Simulation summary

formula; space group; system; method; result; measured
orthorhombic SrZrO3; Pnma; +3% biaxial strain in the (100) plane; HSE06 hybrid DFT; electron effective mass m* 0.60 m_e; -
CaFeOTe; P21/m; -1% biaxial strain in the (001) plane; PET-OMat-S (machine-learned potential); average volume per atom 20.9 Å^3/atom; -
ordered Sc0.6In0.4N; Immm; -; PET-MAD-S 1.6 (machine-learned potential); min. optical phonon freq. at Γ (imag. as negative) 114.3 cm⁻¹; -
YAlO2S; P4mm; -3.6% biaxial strain in the (001) plane; PBE0; "calculated Eg (direct) 5.321 eV; optical transition energy (median) 10.18 eV"; -
Sc2NbVO8; I-4m2; -; r2SCAN meta-GGA; average volume per atom 12.4 Å^3/atom; -
K2NiF4-type Ca2GeO4; I4/mmm; -; DFT-LDA; harmonic average of the effective mass of holes over crystal directions 1.193 m_e; -
fcc W; -; -; rSCAN; average volume per atom 16.2 Å^3/atom; W (Im-3m): volume = 15.85 Å³/atom (diffraction)
NbSn2Se6; C2/m; at 0.5 GPa; r2SCAN+D3(BJ); calculated electronic band gap 0.00 eV; -